According to DFT (r2SCAN), Sc₂Se₃ [#163] has a volume of 24.7 Å³/atom.
According to DFT (r2SCAN), Sr₁₆Cu₈O₁₆(BO₃)(CO₃)₇ [#1] has a volume of 12.5 Å³/atom.
According to DFT (r2SCAN), Sc₄SnC₂Se [#187] has a volume of 17.4 Å³/atom.
At the DFT (r2SCAN) level, KEu₂TaO₆ [#12] shows a volume of 14.6 Å³/atom.
According to r²SCAN+rVV10, C₆H₁₆Cu₂F₄N₂O₆P₂ [#14] has a volume of 9.1 Å³/atom. In the lab, it shows a volume of 9.35 Å³/atom (120 K, diffraction).
At the DFT (r2SCAN) level, TiNi₂Zn [#225] shows a volume of 12.3 Å³/atom.
According to DFT (r2SCAN), Zr₂MnGe₂ [#12] has a volume of 17.8 Å³/atom.
According to r²SCAN+rVV10, C4H12Cl9NW3 [P-3m1] has a volume of 14.3 Å³/atom.
At the DFT (r2SCAN) level, CuAgZn₄ [#123] shows a volume of 14.0 Å³/atom.
According to r²SCAN+rVV10, La4BiAsSe2 [P2/m] has a volume of 30.5 Å³/atom.
At the r²SCAN+U level, K₂SrFeO₄ [#82] shows a volume of 17.2 Å³/atom.
According to DFT (r2SCAN), BaMg2ZnSi [I4mm] has a volume of 24.9 Å³/atom.